Calculated properties

When Cd₂Zn₅STe₆ in R3m, no. 160 is calculated with PET-OMat-S (machine-learned potential), the softest optical mode frequency at q = 0 (negative if unstable) is 19.65 1/cm.
When BaPt₂Zn₂ in I4/mmm, no. 139 (at 3 GPa) is calculated with HSE06 hybrid DFT (remark: without LO-TO splitting), the highest-frequency Γ mode without LO–TO splitting is 176 1/cm.
We ran GGA-PBEsol on ScRhH₆ in R-3m, no. 166 and found that its stiffness matrix element C33 is 150.0 GPa, its stiffness matrix element C44 is 32.62 GPa, its Poisson's ratio (Hill) is 0.298, its longitudinal sound speed in the polycrystalline material is 5.798 km/s, its S-wave velocity of the polycrystalline material is 3.108 km/s and its ΘD (elastic) is 539.3 K.
We ran HSE06 hybrid DFT on Ni₃AuIn₄ in Im-3m, no. 229 and found that its computed band gap Eg is 0.00 eV.
We ran CHGNet 0.3.0+D3(BJ) (machine-learned potential) on CuSeO₃ in P-1, no. 2 (at 2 GPa) (remark: not the ground state; without LO-TO splitting) and found that its highest-frequency Γ mode without LO–TO splitting is 748 1/cm.
When In₂STe₂ in Imm2, no. 44 is calculated with r2SCAN meta-GGA, the computed direct gap Eg,dir is 1.506 eV.
We ran MACE-MPA-0 (machine-learned potential) on ordered Sn₀.₅Si₂.₅Pb in Cm, no. 8 and found that its shear modulus (VRH average) is 18.73 GPa, its modulus of elasticity (Hill average) is 50.23 GPa, its maximum phonon frequency at Γ (simulation cell) is 384.4 1/cm, its enthalpy of mixing ΔH_mix from the Cm end members Sn₃Si₅ and Pb₃Si₅ is -0.131 meV per atom, its Poisson's ratio (Hill) is 0.341 and its longitudinal sound speed in the polycrystalline material is 3.843 km/s.
When As₂Se₃ in P-3m1, no. 164 is calculated with DFT-LDA, the cell volume per atom is 22.1 Å³ per atom. Experimentally, As2Se3 (P21/c) has a volume of 25.62 Å³/atom (diffraction).
When In₃AlP₃As in Cm, no. 8 is calculated with GGA-PBEsol, the softest optical mode frequency at q = 0 (negative if unstable) is 47.64 1/cm.
We ran GGA-PBEsol on Li₂SnGeSeS₃ in Cm, no. 8 (remark: doubtful: the cell and its end members may not have kept one structure) and found that its enthalpy of mixing ΔH_mix from the Cm end members Li₂SnGeS₄ and Li₂SnGeSe₄ is 5.531 meV per atom.
When K2MgZn2Se4 in C2/m is calculated with r2SCAN meta-GGA, the E_f is -1.20 eV/atom.
We ran GAM on BaSr₂NiS₂O₂ in P1, no. 1 (remark: doubtful: it includes the strain energy of another functional's geometry) and found that its E_f is -1.50 eV/atom.